Simulation summary

According to r²SCAN+rVV10, the (013) surface of ZnIn3AsTe4 in P1 (ending in InTe2 over ZnIn2AsTe, from the bulk band edges) has an IP of 5.45 eV.
According to DFT (r2SCAN), the (100) surface of Mg6MnS8 in Fm-3m (ending in S over Mg4S2, from the bulk band edges) has an IP of 5.67 eV.
At the hybrid DFT (HSE06) level, the (10-10) BaNbO<sub>3</sub> surface in No. 194 (terminated by half a plane of Ba<sub>2</sub>O<sub>2</sub>, with 2 O beneath, from the bulk band edges) (remark: The ionisation energy lies outside the usual range, so it may be wrong) shows an IP of 1.95 eV.
According to hybrid DFT (HSE06), the (132) surface of HgZn2S3 in Fdd2 (ending in HgZn2S3 over HgZn2S3, from the bulk band edges) has an IP of 6.53 eV.
According to hybrid DFT (HSE06), the (100) surface of BiNbO4 in Pnna (ending in 2 O over NbO2, from the bulk band edges) has an IP of 7.54 eV.
According to hybrid DFT (HSE06), the (001) BaIn<sub>2</sub>As<sub>2</sub> surface in No. 10 (In-terminated, with As beneath, from the bulk band edges) has an IP of 3.70 eV.
At the DFT (r2SCAN) level, the (100) cubic SrSnO<sub>3</sub> surface in No. 221 (SrO-terminated, with SnO<sub>2</sub> beneath, from the bulk band edges) shows an IP of 4.72 eV. Experimentally, SrSnO3 (Pnma) has an ionisation energy of 8.024 eV (film, 11 nm, in situ UPS).
At the hybrid DFT (HSE06) level, the (100) surface of Sr3AlO4F in I4/mcm (ending in Sr over 2 O, from the bulk band edges) (remark: The ionisation energy lies outside the usual range, so it may be wrong; The electron affinity lies outside the usual range, so it may be wrong) shows an IP of 1.96 eV.
According to DFT (r2SCAN), the (100) surface of Sr2Pt(OH)8 in P21/c (ending in H over O, H and O, from the bulk band edges) has an IP of 5.22 eV.
At the hybrid DFT (HSE06) level, the (001) Ca<sub>4</sub>Nb<sub>2</sub>O<sub>9</sub> surface in No. 14 (terminated by half a plane of Ca, with O beneath, from the bulk band edges) shows an IP of 5.03 eV.
According to hybrid DFT (HSE06), the (100) Li<sub>4</sub>SeO<sub>5</sub> surface in No. 15 (Li-terminated, with O and Li beneath, from the bulk band edges) has an IP of 6.71 eV.
At the DFT (r2SCAN) level, the (110) ZnGeAsP surface in No. 9 (terminated by half a plane of As, with Zn beneath, from the bulk band edges) shows an IP of 4.78 eV.